Calculated properties

PBE gives NbVO5 (Cm, monoclinic) (+3% biaxial strain in the (001) plane) a volume of 13.8 Å³ per atom.
r2SCAN+rVV10 gives K2Na2OI2 (I4/mmm, tetragonal) (+1.8% shear strain between [100] and [001]) an energy relative to the unstrained cell of 0.191 meV/atom and a shear stress of 0.113 GPa.
PBEsol predicts that PbGe2Se3 (Immm, orthorhombic) has a lattice constant a of 4.036 Å, a lattice constant b of 5.772 Å, a lattice constant c of 12.25 Å, a density of 6.858 g/cm³ and a mean distance to the nearest neighbour of 2.791 Å.
r2SCAN+rVV10 predicts that B2 MgAg has a calculated band gap of 0.00 eV. In experiments on MgAg (Pm-3m), the band gap is 0 eV (metallic, no gap).
revPBE gives TaNb2N3 (Immm, orthorhombic) (remark: doubtful: it includes the strain energy of another functional's geometry) an energy of formation of -0.80 eV per atom.
r²SCAN predicts that Zr3Ni3Sb4 (I-43d, cubic) has a volume of 18.8 Å³ per atom. In the lab, it shows a volume of 18.60 Å³/atom (295 K, diffraction).
PET-OMAD-S (machine-learned potential) gives ZrSiC2 (P3m1) an elastic constant C44 of 2.57 GPa and a Poisson's ratio (Hill average) of 0.408.
rigid-ion Morse (force field) gives α-chromium sesquioxide (+1% biaxial strain in the (11-20) plane) an energy relative to the unstrained cell of 2.385 meV/atom and a mean in-plane stress, positive in tension of 3.833 GPa.
PBE+D3(BJ) gives zinc-blende boron monophosphide (F-43m, cubic) a volume of 11.4 Å³ per atom. Experimentally, it has a volume of 11.68 Å³/atom (diffraction).
PBE gives Zr8Co3Cu (C222, orthorhombic) an energy of formation of -0.23 eV per atom.
PBE predicts that NaInW2O8 (I-4) (remark: doubtful) has a hole mass (harmonic mean over directions) of 2.265 m_e.
PBE predicts that a 2D slab of burnt lime has a calculated band gap of 2.50 eV.
r²SCAN gives SiSn (R3m) (remark: doubtful) a mean electron mass of 0.14 electron masses.
SevenNet-l3i5 (machine-learned potential) predicts that IrCo5 (Amm2, orthorhombic) has a bulk modulus of 197 GPa.
PBEsol gives GeSi3 (P-6m2) (+0.75% biaxial strain in the (11-20) plane) an energy relative to the unstrained cell of 1.433 meV/atom and a mean in-plane stress, positive in tension of 1.486 GPa.
PW91 gives Ge2SSe (P21/m) (+3.6% biaxial strain in the (001) plane, other dimensions held) (remark: doubtful) a hole mass (harmonic mean over directions) of 0.683 m_e.
PBE predicts that lithium nickel phosphate (R-3, rhombohedral) has a largest spin moment on one atom of 1.585 μB. Measurements on LiNiPO4 (Pnma) find an ordered moment of 2.2 μB (for Ni, give or take 0.2, at 5 K, by neutron diffraction, on a single crystal).
PET-OMat-S (machine-learned potential) gives Ta3TiSi4 (Pm-3m, cubic) an energy of formation of -0.17 eV per atom.
PBE predicts that BaNiOSe (Cmcm, orthorhombic) has a volume of 20.5 Å³ per atom.
HSE06@PBE predicts that beta-cristobalite silicon(IV) oxide (Fd-3m, cubic) has a calculated smallest direct gap of 7.181 eV. As measured, SiO2 (P42/mnm) has an optical gap of 8.75 eV (single crystal, 290 K, optical absorption threshold).
LDA predicts that Sc3AlO6 (R3, rhombohedral) (remark: doubtful) has a mean electron mass of 2.50 electron masses.
PBEsol gives Sr2SnFeO6 (Fm-3m) a volume of 12.2 Å³ per atom.
HSE06@PBE predicts that In3GaAl2N6 (P3m1, trigonal) has a calculated band gap of 1.23 eV.
r²SCAN gives Na3As-type trisodium antimonide (at 1 GPa) a lattice constant a of 5.244 Å, a lattice constant c of 9.322 Å, a density of 2.853 g/cm³, a mean distance to the nearest neighbour of 3.065 Å, a shortest distance from Sb to its first shell of neighbours of 3.028 Å and a longest distance from Sb to its first shell of neighbours of 3.402 Å. When Na3Sb (Na3As type, P63/mmc) at ambient pressure is measured, a = 5.366 Å. When Na3Sb (hexagonal, P63/mmc) at ambient pressure is measured, the density is 2.67 g/cm³ (calculated density).
HSE06 gives a 2D slab of GeSb2Se2Te2 (+2.25% uniaxial strain along a shortest lattice vector) (remark: doubtful: the k-points may have missed a band edge, or a crossing of bands) an electron affinity of 5.06 eV.
HSE06@PBE predicts that Mg3ZnO4 (Pmmm) (-3% uniaxial strain along [100], other dimensions held) has a calculated smallest direct gap of 5.590 eV.
PBEsol predicts that MnFePd3Ni3 (Pmmm, orthorhombic) (+0.8% uniaxial strain along [010]) has a density of states within about 0.2 eV of the Fermi level of 0.680 states/eV per atom, a spin polarisation near the Fermi level of -38.50 %, a largest spin moment on one atom of 3.644 μB, an energy relative to the unstrained cell of 0.407 meV/atom and a uniaxial stress, positive in tension of 1.354 GPa.
r²SCAN predicts that MgCd5S3Se3 (P3m1, trigonal) has a calculated band gap of 1.32 eV.
r2SCAN+rVV10 predicts that MgCuO2 (Amm2, orthorhombic) has a density of states within about 0.4 eV of the Fermi level of 0.283 states/eV per atom.
MACE-MPA-0 (machine-learned potential) gives RuIrO4 (P21/c, monoclinic) (-1.5% biaxial strain in the (001) plane) a volume of 9.9 Å³ per atom.
r2SCAN+D3(BJ) gives BiSbS3 (Immm, orthorhombic) a lattice constant a of 4.379 Å, a lattice constant b of 5.123 Å, a lattice constant c of 21.89 Å, a density of 5.775 g/cm³, a mean distance to the nearest neighbour of 2.644 Å and a shortest distance from S to its first shell of neighbours of 2.561 Å.
revTPSS gives In2AlN3 (I-4m2, tetragonal) a volume of 13.9 Å³ per atom.